With HSE06, we obtain for Cl at the O position (Cl_O) in F3Nb2O2 (space group C2/c, No. 15) (1/8 substitution) (remark: doubtful: a missing or small moment may come from starting with too little spin, or none) a substitution energy of 4.0 eV.
With r2SCAN, we obtain for the potassium dioxodithiomolybdate (001) surface (space group C2/c, No. 15) (slab thickness = 8.2 Å) an ionization potential of 6.1 eV.
Calculations on the Hg2SeTe (100) surface (space group P-4m2, No. 115) (slab thickness = 6.7 Å) with HSE06 yield an electron affinity of 4.2 eV.
With r2SCAN, we obtain for As at the Se position (As_Se) in Al2CuSe4 (space group I-42m, No. 121) (1/20 substitution) a density of states within about 0.4 eV of the Fermi level of 0.457 states/eV per atom.
With SOGGA, we obtain for a (11-20) film of LaMg2Sn2Zn2 (about 9 Å thick, orientation given in the ordered crystal's axes, with indium in place of the outermost magnesium) a density of states within about 0.2 eV of the Fermi level of 0.335 states/eV per atom.
Calculations on the CaCu2Ge2Sc (11-20) surface (space group P-3m1, No. 164) (slab thickness = 8.4 Å) with r2SCAN yield a surface energy of 1.3 J/m².
Calculations on manganese monogermanide (space group P6/mmm, No. 191) with r²SCAN+rVV10 yield a net moment of 1.1 μB per atom. When MnGe (cubic B20 (FeSi type), P213) is measured, the saturation moment per atom is 1 μB (ceramic, high-field magnetisation).
With PBEsol, we obtain for Al10As3P5Sb2 (space group Pm, No. 6) a volume of 18 Å³ per atom.
Calculations on the (110) surface of Ag8P (space group I4/mmm) (12.1 Å film) with HSE12s yield a calculated band gap of 0.0 eV.
With r2SCAN, we obtain for the Ir3Sc2Zn (11-20) surface (space group P-3m1, No. 164) (slab thickness = 13.3 Å) a density of states within about 0.2 eV of the Fermi level of 0.507 states/eV per atom.
Calculations on the Bi2Hf3P2Zr (11-20) surface (space group P3m1, No. 156) (slab thickness = 5.7 Å) with r2SCAN yield a mean distance to the nearest neighbour of 2.582 Å, a distance between the film's outermost nuclei of 4.769 Å and a shortest distance between two atoms of 2.426 Å.
Calculations on Mo at the Nb position (Mo_Nb) (next to 9 Nb and 5 Ta) in Nb5Ta2 (space group C2/m, No. 12) (1/20 substitution) with r²SCAN+SOC yield a density of states within about 0.4 eV of the Fermi level of 1.267 states/eV per atom.